DFT results

According to r2SCAN, Sc3TiN4 [Pm-3m] (+2% uniaxial strain along [111]) has a computed energy gap of 0.00 eV. According to r2SCAN+rVV10, SnSi5 [C2/m] (-3% biaxial strain in the (100) plane) has a computed energy gap of 0.00 eV. According to LDA, TaNb3C2N2 [Cm] (-2% uniaxial strain along [010]) has a computed energy gap of 0.00 eV. According to HSE06@PBE, BAlAs2 [Pmn21] has a computed energy gap of 1.17 eV. According to PBE, cadmium selenite (CdSeO3) [Pnma] has a computed energy gap of 2.96 eV. According to r2SCAN+rVV10, CuAu-ordered InGaP2 has a computed energy gap of 1.41 eV. When In0.5Ga0.5P (alloy) is measured, the band gap is 1.99 eV (13 K, direct). According to HSE06, wurtzite InP [P63mc] has a computed energy gap of 1.41 eV. In the lab, InP (P63mc) shows a band gap of 1.42 eV (nanostructure, 300 K, photoluminescence). According to HSE06, Cu3AsS4 [Pmn21] has a computed energy gap of 0.68 eV. In the lab, it shows a band gap of 1.24 eV. According to HSE06, Cd2Ti2P3Cl3 [C2/m] has a computed energy gap of 0.88 eV. At the PW91 level, HgGeSe2 [Pmn21] (-1.2% biaxial strain in the (001) plane) (remark: doubtful: the k-points may have missed a band edge, or a crossing of bands) shows a computed energy gap of 0.18 eV. According to PBE, CoAl3 [P4/mmm] (-1.2% uniaxial strain along [100]) has a computed energy gap of 0.00 eV. According to HSE06, ScY2AlO6 [R3] has a computed energy gap of 6.38 eV. According to HSE06, PbTi2SnO6 [P4/mmm] has a computed energy gap of 2.32 eV. At the PW91 level, a sheet of GeSc2Te4 shows a computed energy gap of 0.81 eV. At the PBEsol level, In3AlB2P6 [Cm] (at 2.5 GPa) shows a computed energy gap of 0.00 eV. According to LDA, NiAg [Pm-3m] has a computed energy gap of 0.00 eV. According to LDA, Sn2SO5 [C2/m] has a computed energy gap of 2.33 eV. At the HSE06@PBE level, boron nitride (BN) [Fmm2] shows a computed energy gap of 4.61 eV. Measurements on BN (hexagonal, P63/mmc) find a band gap of 5.9 eV (direct). At the PBEsol level, Sc6InN7 [R-3m] (at 4 GPa) (remark: doubtful: the gap is so narrow that the bands may be crossed or inverted) shows a computed energy gap of 0.14 eV. According to HSE06, an isolated sheet of PbSb2Te4 has a computed energy gap of 1.15 eV. According to rev-vdW-DF2, HfZr2SnSe8 [Cm] (remark: doubtful: the gap is so narrow that the bands may be crossed or inverted) has a computed energy gap of 0.05 eV. According to GW (G0W0@PBE), Al4TeSeS2 [P3m1] (on the lattice of Ga4TeSeS2) has a computed energy gap of 1.40 eV. At the PBEsol level, K2YCuI6 [Fm-3m] shows a computed energy gap of 1.79 eV. At the PBE level, ScGaAl2Sb4 [Cm] shows a computed energy gap of 0.70 eV. At the TPSS level, nickel monosilicide (NiSi) [Pmmn] (-2.25% uniaxial strain along [100], other dimensions held) shows a computed energy gap of 0.00 eV. When unstrained NiSi (Pnma) is measured, the band gap is 0 eV (metallic, no gap). At the HSE06 level, antifluorite dilithium selenide (+1.5% biaxial strain in the (110) plane) shows a computed energy gap of 4.13 eV. At the rSCAN level, Zn5S3Se2 [R3m] (+4.5% shear strain between [0001] and [1-100]) shows a computed energy gap of 2.13 eV. At the PBE level, K3GaSe3 [P21/c] (-4.5% biaxial strain in the (010) plane) shows a computed energy gap of 2.10 eV. At the HSE06@PBE level, CaCNSb [R3m] shows a computed energy gap of 0.83 eV. According to RPBE, HfZr3N4 [P-3m1] (P-3m1 order with 12% unlike pairs) has a computed energy gap of 0.00 eV. At the PBEsol level, CrTa [Cmmm] (on the lattice of GaTa) shows a computed energy gap of 0.00 eV. At the PBE level, Cs2LiGaCl6 [Fm-3m] (at 4 GPa) shows a computed energy gap of 2.60 eV.